Compound & Symmetry & experiment & Method & Remark & Result \\
\hline
SrCaCu₂As₂ & P-3m1, #164 & - & PET-OMat-S (machine-learned potential) & - & elastic stiffness coefficient c44 35.29 GPa; Voigt-Reuss-Hill Poisson ratio ν_VRH 0.219; longitudinal sound velocity vl (polycrystalline) 4.742 km/s; transverse sound velocity vt of the polycrystalline aggregate 2.843 km/s; Debye temperature from elastic constants 337.3 K \\
In2Al5P7 & I-4m2 & - & PET-OMat-S+D3(BJ) (machine-learned potential) & - & elastic stiffness coefficient c44 53.34 GPa; Voigt-Reuss-Hill Poisson ratio ν_VRH 0.284; calculated Vickers hardness (empirical relation) 6.177 GPa; longitudinal sound velocity vl (polycrystalline) 6.522 km/s; transverse sound velocity vt of the polycrystalline aggregate 3.581 km/s; Debye temperature from elastic constants 426.7 K \\
SrCa₂NAs & P4/mmm, #123 & - & GAM & - & elastic stiffness coefficient c44 37.29 GPa; Voigt-Reuss-Hill Poisson ratio ν_VRH 0.166; longitudinal sound velocity vl (polycrystalline) 5.441 km/s; transverse sound velocity vt of the polycrystalline aggregate 3.443 km/s; Debye temperature from elastic constants 388.9 K \\
NiIn₂ & Fm-3m, #225 & - & DFT (LDA) & - & elastic stiffness coefficient c44 38.67 GPa; Voigt-Reuss-Hill Poisson ratio ν_VRH 0.321; longitudinal sound velocity vl (polycrystalline) 4.306 km/s; transverse sound velocity vt of the polycrystalline aggregate 2.212 km/s; Debye temperature from elastic constants 278.5 K \\
Rb4STe & R-3m & - & PET-OMat-S (machine-learned potential) & - & elastic stiffness coefficient c44 7.40 GPa; Voigt-Reuss-Hill Poisson ratio ν_VRH 0.304; longitudinal sound velocity vl (polycrystalline) 2.657 km/s; transverse sound velocity vt of the polycrystalline aggregate 1.410 km/s; Debye temperature from elastic constants 130.6 K \\
MgAl₂Se₄ & I-42m, #121 & - & PET-OMat-S (machine-learned potential) & - & elastic stiffness coefficient c44 20.77 GPa; Voigt-Reuss-Hill Poisson ratio ν_VRH 0.274 \\
LiZn₂ScO₄ & I-42m, #121 & - & rigid-ion Morse (force field) & - & elastic stiffness coefficient c44 49.17 GPa; Voigt-Reuss-Hill Poisson ratio ν_VRH 0.400 \\
YRu & Pm-3m & - & DFT-PBEsol & - & elastic stiffness coefficient c44 40.01 GPa; direction-averaged Drude plasma frequency 7.010 eV; orientationally averaged ρλ figure of merit 7.556 10⁻¹⁶ Ω m²; Voigt-Reuss-Hill Poisson ratio ν_VRH 0.321; longitudinal sound velocity vl (polycrystalline) 4.791 km/s; transverse sound velocity vt of the polycrystalline aggregate 2.462 km/s \\
AgRhSe₂ & R3m, #160 & - & PET-MAD-S 1.6+D3(BJ) (machine-learned potential) & - & elastic stiffness coefficient c44 12.51 GPa; Voigt-Reuss-Hill Poisson ratio ν_VRH 0.400; longitudinal sound velocity vl (polycrystalline) 3.925 km/s; transverse sound velocity vt of the polycrystalline aggregate 1.601 km/s; Debye temperature from elastic constants 197.1 K \\
ZnAl₂SnO₆ & P-3m1, #164 & - & SevenNet-0+D3(BJ) (machine-learned potential) & - & elastic stiffness coefficient c44 35.18 GPa; Voigt-Reuss-Hill Poisson ratio ν_VRH 0.246 \\
CsZnP & P63/mmc & - & PET-OMat-S+D3(BJ) (machine-learned potential) & - & elastic stiffness coefficient c44 12.06 GPa; Voigt-Reuss-Hill Poisson ratio ν_VRH 0.256; longitudinal sound velocity vl (polycrystalline) 3.815 km/s; transverse sound velocity vt of the polycrystalline aggregate 2.186 km/s; Debye temperature from elastic constants 238.2 K \\
SrRuSi3 & I4mm & - & PET-OMat-S (machine-learned potential) & - & elastic stiffness coefficient c44 51.48 GPa; Voigt-Reuss-Hill Poisson ratio ν_VRH 0.293; longitudinal sound velocity vl (polycrystalline) 5.674 km/s; transverse sound velocity vt of the polycrystalline aggregate 3.069 km/s; Debye temperature from elastic constants 386.3 K \\
RbScO2 & P4/nmm & - & PET-OMAD-S (machine-learned potential) & - & elastic stiffness coefficient c44 23.81 GPa; Voigt-Reuss-Hill Poisson ratio ν_VRH 0.279; longitudinal sound velocity vl (polycrystalline) 5.139 km/s; transverse sound velocity vt of the polycrystalline aggregate 2.843 km/s; Debye temperature from elastic constants 364.9 K \\
CsFeF₆ & R-3m, #166 & - & MACE-MPA-0 (machine-learned potential) & doubtful: it relaxed to a cell whose proportions differ from the given one's by over 8% & elastic stiffness coefficient c44 10.71 GPa; Voigt-Reuss-Hill Poisson ratio ν_VRH 0.263; longitudinal sound velocity vl (polycrystalline) 3.142 km/s; transverse sound velocity vt of the polycrystalline aggregate 1.781 km/s; Debye temperature from elastic constants 218.8 K \\
TiHfS₃Se & P3m1, #156 & - & rVV10 & - & elastic stiffness coefficient c44 10.76 GPa; Voigt-Reuss-Hill Poisson ratio ν_VRH 0.238 \\
CaPd₂Ga₃ & P6/mmm, #191 & - & PET-OMAD-S (machine-learned potential) & - & elastic stiffness coefficient c44 46.89 GPa; Voigt-Reuss-Hill Poisson ratio ν_VRH 0.288; longitudinal sound velocity vl (polycrystalline) 4.613 km/s; transverse sound velocity vt of the polycrystalline aggregate 2.515 km/s; Debye temperature from elastic constants 322.8 K \\
B₂NP & P3m1, #156 & - & DFT-PBEsol & - & elastic stiffness coefficient c44 167.4 GPa; Voigt-Reuss-Hill Poisson ratio ν_VRH 0.166; calculated Vickers hardness (empirical relation) 29.11 GPa; longitudinal sound velocity vl (polycrystalline) 12.30 km/s; transverse sound velocity vt of the polycrystalline aggregate 7.785 km/s; Debye temperature from elastic constants 1240 K \\
ZrRu2Ge & P4/mmm & - & PET-OMAD-S (machine-learned potential) & - & elastic stiffness coefficient c44 94.62 GPa; Voigt-Reuss-Hill Poisson ratio ν_VRH 0.295; longitudinal sound velocity vl (polycrystalline) 5.794 km/s; transverse sound velocity vt of the polycrystalline aggregate 3.126 km/s; Debye temperature from elastic constants 421.7 K \\
Ba₂AgCuAs₂ & P-6m2, #187 & - & SevenNet-0 (machine-learned potential) & - & elastic stiffness coefficient c44 17.72 GPa; Voigt-Reuss-Hill Poisson ratio ν_VRH 0.319; longitudinal sound velocity vl (polycrystalline) 3.334 km/s; transverse sound velocity vt of the polycrystalline aggregate 1.720 km/s; Debye temperature from elastic constants 190.3 K \\
Li₂Ta₂SeS₃ & P3m1, #156 & - & PET-OMat-S (machine-learned potential) & - & elastic stiffness coefficient c44 45.11 GPa; Voigt-Reuss-Hill Poisson ratio ν_VRH 0.241; longitudinal sound velocity vl (polycrystalline) 4.591 km/s; transverse sound velocity vt of the polycrystalline aggregate 2.682 km/s; Debye temperature from elastic constants 348.4 K \\
MgYPt₂ & Fm-3m, #225 & - & DFT-PBEsol & - & elastic stiffness coefficient c44 35.92 GPa; direction-averaged Drude plasma frequency 6.925 eV; orientationally averaged ρλ figure of merit 8.794 10⁻¹⁶ Ω m²; Voigt-Reuss-Hill Poisson ratio ν_VRH 0.410; longitudinal sound velocity vl (polycrystalline) 3.651 km/s; transverse sound velocity vt of the polycrystalline aggregate 1.426 km/s \\
ScZrN & P-6m2, #187 & - & PET-OMAD-S (machine-learned potential) & - & elastic stiffness coefficient c44 33.01 GPa; Voigt-Reuss-Hill Poisson ratio ν_VRH 0.277; longitudinal sound velocity vl (polycrystalline) 6.098 km/s; transverse sound velocity vt of the polycrystalline aggregate 3.385 km/s; Debye temperature from elastic constants 450.1 K \\
Sc4TiO4 & I4/m & - & MACE-MPA-0 (machine-learned potential) & - & elastic stiffness coefficient c44 96.69 GPa; Voigt-Reuss-Hill Poisson ratio ν_VRH 0.273; longitudinal sound velocity vl (polycrystalline) 7.772 km/s; transverse sound velocity vt of the polycrystalline aggregate 4.342 km/s; Debye temperature from elastic constants 622.3 K \\
YScCdAg & P4mm, #99 & - & PET-MAD-S 1.6 (machine-learned potential) & - & elastic stiffness coefficient c44 40.12 GPa; Voigt-Reuss-Hill Poisson ratio ν_VRH 0.300; longitudinal sound velocity vl (polycrystalline) 4.105 km/s; transverse sound velocity vt of the polycrystalline aggregate 2.195 km/s; Debye temperature from elastic constants 257.2 K \\
Mg2BeHgS4 & R3m & - & PET-OMat-S (machine-learned potential) & - & elastic stiffness coefficient c44 17.36 GPa; Voigt-Reuss-Hill Poisson ratio ν_VRH 0.352; longitudinal sound velocity vl (polycrystalline) 4.752 km/s; transverse sound velocity vt of the polycrystalline aggregate 2.272 km/s; Debye temperature from elastic constants 272.5 K \\
Na₂CaSiSe₄ & I-42m, #121 & - & N12 & - & elastic stiffness coefficient c44 0.21 GPa \\
Li₂InAlSe₄ & I-42m, #121 & - & PET-MAD-S 1.6 (machine-learned potential) & - & elastic stiffness coefficient c44 20.00 GPa; Voigt-Reuss-Hill Poisson ratio ν_VRH 0.296; longitudinal sound velocity vl (polycrystalline) 3.926 km/s; transverse sound velocity vt of the polycrystalline aggregate 2.113 km/s; Debye temperature from elastic constants 242.0 K \\
TiNbCN & P4mm, #99 & TiNbCN (alloy, Fm-3m): Poisson's ratio 0.22 (sound velocity) & MACE-MPA-0 (machine-learned potential) & - & elastic stiffness coefficient c44 121.9 GPa; Voigt-Reuss-Hill Poisson ratio ν_VRH 0.274; longitudinal sound velocity vl (polycrystalline) 8.648 km/s; transverse sound velocity vt of the polycrystalline aggregate 4.826 km/s; Debye temperature from elastic constants 729.2 K \\
CaLaAsS & R3m, #160 & - & PET-OMAD-S (machine-learned potential) & - & elastic stiffness coefficient c44 39.60 GPa; Voigt-Reuss-Hill Poisson ratio ν_VRH 0.300; longitudinal sound velocity vl (polycrystalline) 4.661 km/s; transverse sound velocity vt of the polycrystalline aggregate 2.491 km/s; Debye temperature from elastic constants 279.7 K \\
Ga₆N₂PAs₃ & P3m1, #156 & - & DFT-PBEsol & - & elastic stiffness coefficient c44 41.95 GPa; Voigt-Reuss-Hill Poisson ratio ν_VRH 0.294; calculated Vickers hardness (empirical relation) 6.248 GPa; longitudinal sound velocity vl (polycrystalline) 5.165 km/s; transverse sound velocity vt of the polycrystalline aggregate 2.789 km/s; Debye temperature from elastic constants 351.9 K \\
Ta₄Nb₃W & P4/mmm, #123 & - & PET-OMat-S (machine-learned potential) & - & elastic stiffness coefficient c44 18.37 GPa; Voigt-Reuss-Hill Poisson ratio ν_VRH 0.433; longitudinal sound velocity vl (polycrystalline) 4.050 km/s; transverse sound velocity vt of the polycrystalline aggregate 1.393 km/s; Debye temperature from elastic constants 180.1 K \\
BeAg₂SnSe₄ & I-42m, #121 & - & PET-OMat-S (machine-learned potential) & - & elastic stiffness coefficient c44 23.43 GPa; Voigt-Reuss-Hill Poisson ratio ν_VRH 0.347; longitudinal sound velocity vl (polycrystalline) 3.666 km/s; transverse sound velocity vt of the polycrystalline aggregate 1.776 km/s; Debye temperature from elastic constants 202.8 K \\